Computed values

SrGa4O7 (C2/c), +1.5% uniaxial strain along [010] by MGGAC → calculated band gap Eg 3.46 eV
rhombohedral zinc oxide (ZnO) (R3m, #160) by DFT-r2SCAN (remark: without LO-TO splitting) → ω_max(Γ) 558 1/cm [measured: ZnO (P63mc): highest zone-centre phonon 551.7 cm⁻¹ (single crystal, 10 K, inelastic neutron scattering)]
MgZnO2 (P4/mmm), at 15 GPa by DFT-r2SCAN → V/N 8.9 Å³/atom
tetragonal ZnLiZrHf (P4mm, #99) by PET-OMat-S (machine-learned potential) (remark: without LO-TO splitting) → ω_max(Γ) 413 1/cm
KBaSb (P63/mmc) by PET-OMat-S (machine-learned potential) → GH 10.23 GPa, Hill-averaged Young's modulus 26.20 GPa, stiffness matrix element C11 39.31 GPa, stiffness matrix element C12 25.92 GPa, stiffness matrix element C13 8.08 GPa, stiffness matrix element C33 27.11 GPa
Rb2SrSn2Se4 (C2/m) by vdW-DF3-opt1 → V/N 31.7 Å³/atom
orthorhombic Ti₄C₃ (Cmmm, #65) by DFT-HSE06 (remark: doubtful: it includes the strain energy of another functional's geometry) → formation energy -0.95 eV/atom
cubic AlNiMnW (F-43m, #216), +3% [001]/[110] shear strain by DFT-PBEsol → electronic density of states near the Fermi level (within about 0.2 eV) 1.158 states/eV per atom, mean carrier speed at the Fermi energy 2.505 10⁵ m/s, strain energy 4.214 meV atom⁻¹, shear stress τ 3.599 GPa